Simulation summary

compound, space group, system, observed, functional, remark, volume [Å^3/atom]
Sn4GeTe5, I4/mmm, +1.5% uniaxial strain along [001], -, PET-OMAD-S (machine-learned potential), -, 30.4
WZ InAs, -, (10-10) in-plane biaxial strain of +1.6%, unstrained InAs (F-43m): volume = 27.79 Å³/atom (diffraction), HSE06, -, 29.0
NaLi2WF6, R-3, -, -, GGA-PBEsol, "doubtful: a missing or small moment may come from starting with too little spin, or none", 12.1
B4 MgSe, -, -, -, HSE06, -, 26.3